KTlS3 (space group Cmc21) | r²SCAN+rVV10 | mean atomic volume: 26.0 A^3/atom
Li2 O4 Te1 (space group P4122) | G₀W₀@r²SCAN | computed G0W0 band gap: 5.60 eV
Nb5 Te4 (110) (space group I4/m) | PBEsol | work function φ: 3.84 eV
Bi2 Sn1 Te4 (space group R-3m) | r²SCAN+rVV10 | bulk modulus K: 32 GPa [experiment: bulk modulus = 35 GPa (synchrotron powder XRD in a diamond anvil cell)]
In1 S1 Sc3 (space group Pnma) | r2SCAN | formation energy: -1.13 eV/atom
Al1 Fe2 Tb1 (10-10) (space group P-3m1) | r2SCAN | work function φ: 3.33 eV
F48 Hf8 V1 Zn7 (space group R-3) | PBE0 | computed band gap Eg: 4.20 eV
N3 U1 Zr2 (space group C2/m) | r2SCAN | total magnetic moment per atom: 0.00 μB per atom